## tetragonal KInH$_{2}$F$_{4}$ (I422, no. 97)
DFT-PBEsol results
formation energy from the elements: -1.97 eV atom⁻¹

## Al2CS (P-4m2), +2.25% shear strain between [001] and [110]
DFT (LDA) results
ΔE vs. the undeformed cell: 2.006 meV atom⁻¹
σ$_{shear}$: 1.906 GPa

## monoclinic Sr$_{2}$CaPbTe$_{4}$ (P2/m, no. 10)
hybrid DFT (HSE06) results
lowest optical-branch frequency at the BZ center (negative for an imaginary mode): 40.99 1/cm

## Ti4LiCu (Cmmm)
DFT-PBEsol results
lowest optical-branch frequency at the BZ center (negative for an imaginary mode): 132.0 1/cm

## tetragonal Au$_{2}$CuSi (P4/mmm, no. 123)
DFT (r2SCAN) results
in-plane ρλ product: 9.864 10⁻¹⁶ Ω m²
product of resistivity and electron mean free path along the c direction: 9.785 10⁻¹⁶ Ω m²

## Y3PdNiCuAl3 (P-6)
PET-OMat-S (machine-learned potential) results
bulk elastic modulus: 85 GPa

## orthorhombic AlB$_{4}$N$_{5}$ (Imm2, no. 44), at 6 GPa
GFN1-xTB (tight binding) results
theoretical E$_{g}$: 3.03 eV

## monoclinic GaAl$_{2}$BP$_{4}$ (Pm, no. 6)
r2SCAN+SOC results
theoretical E$_{g}$: 1.25 eV

## rhombohedral copper chromium diselenide (R3m, no. 160), at 15 GPa
DFT (r2SCAN) results
DOS within ~0.2 eV of E$_{F}$: 0.060 states/eV per atom
DOS spin polarization near E$_{F}$: 76.45 %
largest single-site spin moment (m$_{max}$): 2.889 μB

## hexagonal Cr$_{2}$AlB (P6$_{3}$/mmc, no. 194), +1.6% uniaxial strain along [11-20], other dimensions held
HLE17 results
DOS within ~0.2 eV of E$_{F}$: 0.867 states/eV per atom

## Nb3Fe2Pd (P4/mmm)
MS2 results
magnetization M: 0.40 μB per atom

## trigonal LaTiBiO$_{6}$ (P312, no. 149)
MACE-MPA-0 (machine-learned potential) results
C44: 45.24 GPa
polycrystalline Poisson's ratio ν (Hill average): 0.344
polycrystalline longitudinal sound velocity: 5.390 km s⁻¹
speed of sound (shear waves, polycrystal): 2.630 km s⁻¹
θ$_{D}$^el: 359.9 K

## SiO2 (P6322), +2.4% uniaxial strain along [0001], other dimensions held
AM05 results
remark: without LO-TO splitting
maximum zone-center phonon frequency (no LO-TO splitting): 1178 1/cm
observed: unstrained SiO2 (rutile (stishovite), P42/mnm): highest zone-centre phonon = 967 cm⁻¹ (Raman scattering)

## triclinic RbSnGaF$_{6}$ (P1, no. 1)
PET-MAD-S 1.6 (machine-learned potential) results
remark: doubtful
formation energy from the elements: -2.81 eV atom⁻¹

## V (Fddd)
DFT-PBEsol results
lowest optical-branch frequency at the BZ center (negative for an imaginary mode): -59.12 1/cm

## tetragonal ZrLiAg (P4/nmm, no. 129)
hybrid DFT (HSE06) results
volume per atom: 19.1 Å³/atom

## FeAs2 (Pnnm)
PET-OMAD-S (machine-learned potential) results
volume per atom: 14.8 Å³/atom
observed: volume = 15.24 Å³/atom (diffraction)

## orthorhombic ZrCoZn (Cmcm, no. 63)
DFT-PBEsol results
remark: without LO-TO splitting
maximum zone-center phonon frequency (no LO-TO splitting): 261 1/cm

## Mg2SeTe (I-42d), +2.4% biaxial strain in the (001) plane
PBE0-1/3+SOC results
theoretical smallest valence-to-conduction band gap at the same k-point: 4.080 eV

## tetragonal TiAlN$_{2}$ (P4/mmm, no. 123)
hybrid DFT (HSE06) results
remark: doubtful: it includes the strain energy of another functional's geometry
formation energy referenced to the Fm$\bar{3}$m phases of AlN and TiN: 180.7 meV atom⁻¹

## tetragonal LaOF (P4/nmm)
DFT-PBEsol results
low-frequency dielectric constant: 14.7

## orthorhombic AlGa$_{3}$Sb$_{2}$Bi$_{2}$ (Fmm2, no. 42)
hybrid DFT (HSE06) results
formation energy from the elements: -0.14 eV atom⁻¹

## FeAl (Imma), +2% biaxial strain in the (001) plane
WC results
DOS within ~0.2 eV of E$_{F}$: 0.757 states/eV per atom
mean Fermi speed: 3.068 10⁵ m/s
DOS spin polarization near E$_{F}$: -47.68 %
largest single-site spin moment (m$_{max}$): 2.010 μB
observed: unstrained FeAl (Pm-3m): ordered moment = 0 μB (for Fe)

## La4SnGe3 (Cm), -3% biaxial strain in the (010) plane
TASK results
DOS within ~0.2 eV of E$_{F}$: 0.779 states/eV per atom

## Al4N3As (Pmm2)
DFT (r2SCAN) results
DOS within ~0.2 eV of E$_{F}$: 0.100 states/eV per atom

## tetragonal Na$_{3}$H$_{2}$At (I4/mmm, no. 139), +1% biaxial strain in the (001) plane
r2SCAN+rVV10 results
ΔE vs. the undeformed cell: 0.881 meV atom⁻¹
mean in-plane normal stress in the tension-positive convention: 0.638 GPa

## Hf2Ge (I4/mcm)
DFT (LDA) results
DOS within ~0.2 eV of E$_{F}$: 0.402 states/eV per atom

## orthorhombic Ag$_{2}$SbS$_{3}$ (Imm2, no. 44)
hybrid DFT (HSE06) results
remark: doubtful: it relaxed to a cell whose proportions differ from the given one's by over 8%
volume per atom: 24.9 Å³/atom

## rhombohedral Cs$_{3}$Na$_{3}$As$_{2}$ (R$\bar{3}$m, no. 166)
OFR2 results
remark: doubtful
direction-averaged hole mass m$_{h}$ (harmonic mean): 1.691 mₑ

## tetragonal AlGe$_{2}$Sb (I$\bar{4}$2d, no. 122), on the lattice of GaGe2Sb
evGW0@PBEsol results
theoretical smallest valence-to-conduction band gap at the same k-point: 0.767 eV

## trigonal TaNbSi$_{2}$C$_{4}$ (P3m1, no. 156), -3% biaxial strain in the (10-10) plane
DFT (r2SCAN) results
volume per atom: 11.8 Å³/atom

## rhombohedral Na$_{2}$BrI (R$\bar{3}$m, no. 166)
PET-OMAD-S (machine-learned potential) results
remark: without LO-TO splitting
maximum zone-center phonon frequency (no LO-TO splitting): 185 1/cm